Calculations on calcite-type BGaO3 (R-3c) with r²SCAN+rVV10 yield a bulk modulus of 221 GPa. Calculations on Sr13Mn8O30 (P-1) with r²SCAN+U yield a bulk modulus of 109 GPa. Calculations on ordered GeTe0.875S0.125 (R3m) with r²SCAN+rVV10 yield a bulk modulus of 37 GPa. With r²SCAN, we obtain for Ce2O6Zr (P-3m1) a bulk modulus of 207 GPa. Calculations on benitoite-type BaO9Si3Ti with r²SCAN yield a bulk modulus of 120 GPa. Experiment gives BaO9Si3Ti (P-6c2) a bulk modulus of 117.9 GPa (benitoite, low-pressure hexagonal, single crystal, single-crystal X-ray diffraction compression). With r²SCAN, we obtain for Mg2Mn2O9Ta2 (P-3c1) a bulk modulus of 162 GPa. With r²SCAN, we obtain for Ba2Ge5Pt4 (Cmcm) a bulk modulus of 100 GPa. With r²SCAN, we obtain for ZrTi2Ga5 (I4/mmm) a bulk modulus of 117 GPa. With r²SCAN+rVV10, we obtain for BeNPr (Cmcm) a bulk modulus of 112 GPa. Calculations on AlBeH5 (P21) with r²SCAN yield a bulk modulus of 32 GPa. With r²SCAN+U, we obtain for Ni15O32RhSi8 (P-1) a bulk modulus of 223 GPa. With r²SCAN, we obtain for Nb7P4 (C2/m) a bulk modulus of 211 GPa. Calculations on Ni4Sc3Y (R-3m) with r²SCAN yield a bulk modulus of 95 GPa. With r²SCAN, we obtain for AuBaTl3 (I4mm) a bulk modulus of 39 GPa. Calculations on Sc6ReO12 (R-3) with r²SCAN+rVV10 yield a bulk modulus of 183 GPa. Calculations on La15YCu16O48 (Cm) with r²SCAN+U yield a bulk modulus of 161 GPa. Calculations on CrO6V3 (P1) with r²SCAN+U yield a bulk modulus of 223 GPa. With r²SCAN+rVV10, we obtain for FePb31Se32 (Fmm2) a bulk modulus of 51 GPa. With r²SCAN, we obtain for AlTc3Y2 (R-3m) a bulk modulus of 148 GPa. Calculations on Co15Sn(CO3)16 (R-3) with r²SCAN+U yield a bulk modulus of 126 GPa. With r²SCAN+rVV10, we obtain for BaGa2Se4 (Cccm) a bulk modulus of 32 GPa. With r²SCAN+rVV10, we obtain for α-KNO3 a bulk modulus of 23 GPa. Calculations on C2Mg (P42/mnm) with r²SCAN yield a bulk modulus of 83 GPa. Calculations on HfN6Ti4 (Cmcm) with LDA yield a bulk modulus of 287 GPa.